Calculated properties

## 4Hc-TaSe2 in P63mc
r2SCAN+D3(BJ) results
a-axis length: 3.450 angstrom
lattice constant c: 25.68 angstrom
crystal density: 8.503 g/cm³
average nearest-neighbor distance: 2.593 angstrom
minimum distance from Se to its nearest neighbors: 2.591 angstrom
maximum distance from Se to its first-shell neighbors: 2.596 angstrom
experiment: a = 3.436, c = 25.532 Å (4Hc); TaSe2 (α): density = 8.6 g/cm³

## Al$_2$Ga$_4$N$_3$AsP$_2$ in R3, biaxial ε$_∥$ = +0.8%, (0001) plane
r2SCAN results
a-axis length: 6.121 angstrom
lattice constant c: 17.54 angstrom
crystal density: 4.480 g/cm³
average nearest-neighbor distance: 2.079 angstrom
minimum distance from Al to its nearest neighbors: 2.045 angstrom
maximum distance from Al to its first-shell neighbors: 2.062 angstrom

## PdTa in P4/nmm, biaxial ε$_∥$ = +3%, (001) plane
r2SCAN results
a-axis length: 3.390 angstrom
lattice constant c: 5.887 angstrom
crystal density: 14.11 g/cm³
average nearest-neighbor distance: 2.738 angstrom
minimum distance from Pd to its nearest neighbors: 2.738 angstrom
maximum distance from Pd to its first-shell neighbors: 3.390 angstrom

## hexagonal Ge$_2$Bi$_2$Te$_5$ in P$\bar{3}$m1
r2SCAN+rVV10 results
a-axis length: 4.305 angstrom
lattice constant c: 17.49 angstrom
crystal density: 7.107 g/cm³
average nearest-neighbor distance: 3.013 angstrom
minimum distance from Bi to its nearest neighbors: 3.046 angstrom
maximum distance from Bi to its first-shell neighbors: 3.264 angstrom
experiment: a = 4.286, c = 17.35 Å (trigonal), density = 7.17 g/cm³ (trigonal, 293 K, from X-ray cell)

## SnZrHfSe$_6$ in P3m1, under an applied pressure of 0.5 GPa
PBEsol results
a-axis length: 4.696 angstrom
lattice constant c: 11.39 angstrom
crystal density: 6.583 g/cm³
average nearest-neighbor distance: 2.721 angstrom
minimum distance from Zr to its nearest neighbors: 2.613 angstrom
maximum distance from Zr to its first-shell neighbors: 2.882 angstrom

## CrW$_2$Se$_4$Te$_2$ in P3m1, biaxial ε$_∥$ = +1.5%, (0001) plane
r2SCAN+rVV10 results
a-axis length: 3.402 angstrom
lattice constant c: 20.66 angstrom
crystal density: 7.947 g/cm³
average nearest-neighbor distance: 2.571 angstrom
minimum distance from Cr to its nearest neighbors: 2.604 angstrom
maximum distance from Cr to its first-shell neighbors: 2.604 angstrom

## CrLiSe$_2$ in R$\bar{3}$m
r2SCAN results
a-axis length: 3.695 angstrom
lattice constant c: 18.74 angstrom
crystal density: 4.876 g/cm³
average nearest-neighbor distance: 2.600 angstrom

## PbIn$_2$ in Fm$\bar{3}$m
r2SCAN results
a-axis length: 7.324 angstrom
crystal density: 7.385 g/cm³
average nearest-neighbor distance: 3.171 angstrom

## Au$_3$Ca$_4$Sb in I4/mmm
PBEsol results
a-axis length: 5.166 angstrom
lattice constant c: 14.34 angstrom
crystal density: 7.577 g/cm³
average nearest-neighbor distance: 3.113 angstrom

## PbIn$_4$Ge$_3$Te$_4$ in Pm
r2SCAN+D3(BJ) results
a-axis length: 7.440 angstrom
unit-cell parameter b: 4.290 angstrom
lattice constant c: 12.58 angstrom
crystal density: 5.881 g/cm³
average nearest-neighbor distance: 2.686 angstrom
β angle of the conventional unit cell: 101.3 degrees

## PbZr$_3$C in Cmcm, biaxial ε$_∥$ = -1.6%, (010) plane
r2SCAN results
a-axis length: 3.400 angstrom
unit-cell parameter b: 12.66 angstrom
lattice constant c: 9.033 angstrom
crystal density: 8.420 g/cm³
average nearest-neighbor distance: 2.448 angstrom
minimum distance from C to its nearest neighbors: 2.286 angstrom

## MgTi2O4 in Fd-3m
r2SCAN results
a-axis length: 8.462 angstrom
crystal density: 4.035 g/cm³
average nearest-neighbor distance: 1.979 angstrom
minimum distance from Ti to its nearest neighbors: 2.050 angstrom
maximum distance from Ti to its first-shell neighbors: 2.050 angstrom
experiment: a = 8.474 Å (spinel, powder), density = 4.05 g/cm³ (spinel, pycnometry)

## CdHgSeTe in Pmm2, +2% biaxial strain in the (010) plane
r2SCAN results
a-axis length: 4.605 angstrom
unit-cell parameter b: 4.437 angstrom
lattice constant c: 6.457 angstrom
crystal density: 6.540 g/cm³
average nearest-neighbor distance: 2.740 angstrom
minimum distance from Hg to its nearest neighbors: 2.746 angstrom

## NbTaGa$_2$O$_8$ in Cmmm, under an applied pressure of 6 GPa
r2SCAN results
a-axis length: 6.431 angstrom
unit-cell parameter b: 6.573 angstrom
lattice constant c: 6.039 angstrom
crystal density: 7.042 g/cm³
average nearest-neighbor distance: 1.966 angstrom
mean Nb-site bond distance (CN = 6): 1.975 angstrom

## Pt$_3$Co$_2$Fe in Cm
PBEsol results
a-axis length: 4.654 angstrom
unit-cell parameter b: 2.679 angstrom
lattice constant c: 12.74 angstrom
crystal density: 15.87 g/cm³
average nearest-neighbor distance: 2.507 angstrom
β angle of the conventional unit cell: 90.50 degrees

## ordered PtSe$_{1.2}$Te$_{0.8}$ in P$\bar{3}$m1, uniaxially strained by -0.75% along [1$\bar{1}$00]
r2SCAN+D3(BJ) results
a-axis length: 3.850 angstrom
lattice constant c: 25.82 angstrom
crystal density: 9.771 g/cm³
average nearest-neighbor distance: 2.582 angstrom
minimum distance from Se to its nearest neighbors: 2.539 angstrom
maximum distance from Se to its first-shell neighbors: 2.575 angstrom

## RuO$_2$ (ruthenium dioxide) in C2/m, biaxial ε$_∥$ = -0.5%, (001) plane
r2SCAN results
a-axis length: 13.88 angstrom
unit-cell parameter b: 3.083 angstrom
lattice constant c: 4.685 angstrom
crystal density: 6.629 g/cm³
average nearest-neighbor distance: 1.938 angstrom
minimum distance from O to its nearest neighbors: 1.910 angstrom
experiment: unstrained RuO2 (tetragonal, P42/mnm): density = 6970 kg/m³ (298 K)

## Cs3RbOI2 in Immm, +1% biaxial strain in the (001) plane
HSE06 results
a-axis length: 5.793 angstrom
unit-cell parameter b: 5.965 angstrom
lattice constant c: 19.04 angstrom
crystal density: 3.805 g/cm³
average nearest-neighbor distance: 3.149 angstrom
minimum distance from Rb to its nearest neighbors: 2.897 angstrom

## Ba$_4$SbTe$_2$Cl in I4/mmm
r2SCAN results
a-axis length: 6.968 angstrom
lattice constant c: 14.02 angstrom
crystal density: 4.692 g/cm³
average nearest-neighbor distance: 3.459 angstrom

## Ga$_2$Cu$_3$Ni$_3$ in Pmmm
r2SCAN results
a-axis length: 3.615 angstrom
unit-cell parameter b: 3.680 angstrom
lattice constant c: 6.920 angstrom
crystal density: 9.131 g/cm³
average nearest-neighbor distance: 2.491 angstrom
minimum distance from Cu to its nearest neighbors: 2.493 angstrom

## Zr2PdSi2 in Immm, at 4.5 GPa
r2SCAN results
a-axis length: 3.778 angstrom
unit-cell parameter b: 5.359 angstrom
lattice constant c: 8.174 angstrom
crystal density: 6.924 g/cm³
average nearest-neighbor distance: 2.534 angstrom
minimum distance from Pd to its nearest neighbors: 2.416 angstrom

## Sn$_3$Ge$_2$SiN$_8$ in R3m, uniaxially strained by +1% along [1$\bar{1}$00]
HSE06 results
a-axis length: 6.076 angstrom
lattice constant c: 14.74 angstrom
crystal density: 6.825 g/cm³
average nearest-neighbor distance: 1.927 angstrom
minimum distance from Si to its nearest neighbors: 1.781 angstrom
maximum distance from Si to its first-shell neighbors: 1.856 angstrom

## ordered HgSe$_{0.5}$S$_{0.5}$ in P$\bar{4}$m2
r2SCAN results
a-axis length: 4.287 angstrom
lattice constant c: 6.069 angstrom
crystal density: 7.625 g/cm³
average nearest-neighbor distance: 2.606 angstrom

## ordered GaTe$_{0.5}$Se$_{0.5}$ in P$\bar{3}$m1, under an applied pressure of 2 GPa
HSE06+D3 results
a-axis length: 3.871 angstrom
lattice constant c: 32.02 angstrom
crystal density: 5.530 g/cm³
average nearest-neighbor distance: 2.483 angstrom
minimum distance from Se to its nearest neighbors: 2.484 angstrom
maximum distance from Se to its first-shell neighbors: 2.485 angstrom

## ordered MnGa$_{0.5}$Al$_{0.5}$ in P4/mmm
PBEsol results
a-axis length: 2.963 angstrom
lattice constant c: 5.625 angstrom
crystal density: 6.948 g/cm³
average nearest-neighbor distance: 2.513 angstrom

## Cu$_2$PdFe in I$\bar{4}$m2, parallel (FM) spin order
PBEsol results
a-axis length: 3.655 angstrom
lattice constant c: 7.372 angstrom
crystal density: 9.755 g/cm³
average nearest-neighbor distance: 2.585 angstrom

## TaAs$_2$ (tantalum diarsenide) in C2/m, uniaxially strained by +1.5% along [010]
r2SCAN results
a-axis length: 9.354 angstrom
unit-cell parameter b: 3.473 angstrom
lattice constant c: 7.786 angstrom
crystal density: 10.03 g/cm³
average nearest-neighbor distance: 2.607 angstrom
minimum distance from Ta to its nearest neighbors: 2.672 angstrom
experiment: TaAs2 (C2/m): a = 9.35, b = 3.388, c = 7.76 Å (on the paper's own axes); unstrained TaAs2 (NbAs2 type, C2/m): density = 10.34 g/cm³ (X-ray density, X-ray diffraction)

## Fe$_3$As in P6$_3$/mmc, parallel (FM) spin order
PBEsol results
a-axis length: 5.017 angstrom
lattice constant c: 4.224 angstrom
crystal density: 8.746 g/cm³
average nearest-neighbor distance: 2.490 angstrom

## rock-salt InSe in Fm-3m
r2SCAN results
a-axis length: 5.862 angstrom
crystal density: 6.391 g/cm³
average nearest-neighbor distance: 2.931 angstrom
experiment: InSe (phase not stated): density = 5.55 g/cm³

## Zr2CoGe2 in C2/m
r2SCAN results
a-axis length: 9.886 angstrom
unit-cell parameter b: 3.962 angstrom
lattice constant c: 9.645 angstrom
crystal density: 7.663 g/cm³
average nearest-neighbor distance: 2.502 angstrom
β angle of the conventional unit cell: 117.5 degrees

## Al$_4$Pt$_2$W$_2$Nb in C222, under an applied pressure of 4 GPa
r2SCAN results
a-axis length: 4.734 angstrom
unit-cell parameter b: 8.433 angstrom
lattice constant c: 6.867 angstrom
crystal density: 11.61 g/cm³
average nearest-neighbor distance: 2.622 angstrom

## MnTiSe$_4$ in C2/m
r2SCAN+rVV10 results
a-axis length: 13.40 angstrom
unit-cell parameter b: 3.543 angstrom
lattice constant c: 6.093 angstrom
crystal density: 5.371 g/cm³
average nearest-neighbor distance: 2.504 angstrom
β angle of the conventional unit cell: 116.5 degrees